Simulation summary

Formula; Symmetry; System; Functional; Remark; Result; experimental value
MgZn₂O₃; I-4m2; +1% biaxial strain in the (100) plane; GGA-PBEsol; without LO-TO splitting; highest zone-center phonon frequency 574 cm-1; -
SnSi₅C₆; P3m1; +1.5% uniaxial strain along [0001]; TPSS; -; computed band gap 0.6 eV; -
GaB₅N₃P₃; Amm2; at 1.5 GPa; GFN1-xTB (tight binding); -; computed band gap 0.0 eV; -
LaBiGa₂O₆; P4/mmm; -; GGA-PBEsol; -; volume 12 Å³/atom; -
GeSi₂O₆; C2; +2% biaxial strain in the (001) plane; GGA-PBEsol; -; computed smallest direct gap 4.813 eV; -
Pt₃NiTe₄; R3m; -; rev-vdW-DF2; -; volume 22 Å³/atom; -
WMo₂Si₆; C222; -; GGA-PBEsol; -; lowest optical phonon at the zone centre (negative if imaginary) 170.2 cm⁻¹; -
RuNiGe₂; Pmc2₁; -; PET-OMat-S (machine-learned potential); without LO-TO splitting; highest zone-center phonon frequency 273 cm-1; -
MgB₂ZrO₆; R-3; -; GLLB-SC; -; mean electron effective mass 2.12 m_e; -
elemental antimony; Cmmm; -; GGA-PBEsol; -; "density 7.040 g/cm³; mean distance to the nearest neighbour 3.042 Å; lattice constant a 4.325 Å; lattice constant b 4.367 Å; lattice constant c 3.042 Å; shortest distance from Sb to another atom 3.042 Å"; Sb (hexagonal, R-3m): density 6.69 g/cm³ (293 K)
w-boron nitride; P6₃mc; +2.4% biaxial strain in the (0001) plane, other dimensions held; HSE06; -; computed smallest direct gap 9.516 eV; BN (hexagonal (layered), P63/mmc): smallest direct gap 6.42 eV (film, 300 K, photocurrent excitation spectroscopy)
HfSiC₂; P6₃mc; -; GGA-PBEsol; -; bulk modulus 172 GPa; -